crystal	symmetry	system	measured	method	remark	result
ordered TiWGe0.5Si0.5	P4mm	-	-	HSE06 hybrid DFT	-	V/N 16 Å3/atom
bismuth oxyselenide	I4/mmm	at 2.5 gigapascals	Bi2O2Se (I4/mmm) at ambient pressure: volume = 18.49 Å³/atom (diffraction)	DFT-LDA	-	V/N 17 Å3/atom
ordered GaP0.6As0.4	Cm	at 3 gigapascals	GaP0.6As0.4 (alloy, F-43m) at ambient pressure: band gap = 2.1 eV (300 K)	GGA-PBEsol	-	calculated band gap Eg 1.2 eV
Bi3AlTe6	R3m	-	-	rVV10	-	E_form -0.2 eV per atom
Hf3Ag	P4/mmm	-	-	r2SCAN meta-GGA	-	room-temperature resistivity 45 uOhm cm
Sr2ScO3Cl	P4/nmm	-1.5% uniaxial strain along [110]	-	r2SCAN meta-GGA	-	energy relative to the unstrained structure 2.000 meV/atom; tension-positive uniaxial stress -2.561 GPa
ordered AsSbS1.5Se1.5	R3m	-	-	DFT-LDA	doubtful: it includes the strain energy of another functional's geometry	E_form -0.2 eV per atom
CaCo2P2	I4/mmm	-	-	GGA-PBEsol	-	total magnetic moment per atom 0.2 Bohr magnetons per atom
Hf2B	R3m	-	-	HSE06 hybrid DFT	-	electronic density of states near the Fermi level (within about 0.2 eV) 0.437 states/eV per atom
Li3PSe3S	Cm	-	-	r2SCAN meta-GGA	-	lowest Γ-point phonon frequency excluding acoustic modes (imaginary reported as negative) 64.18 cm⁻¹; orientationally averaged electronic relative permittivity εr,∞ 4.501; mean long-wavelength refractive index 2.122
ordered Zr1.5Ti0.5PSe2	Pm	-	-	optB88-vdW	doubtful: it includes the strain energy of another functional's geometry	E_form -1.3 eV per atom
FePdNi2B2	Fmm2	-	-	PBEsol+DMFT	not the ground state	largest long-lived d-shell local moment in the paramagnetic state 1.432 μ_B; max. instantaneous d moment 2.173 μ_B; quasiparticle mass enhancement factor m*/mb 2.523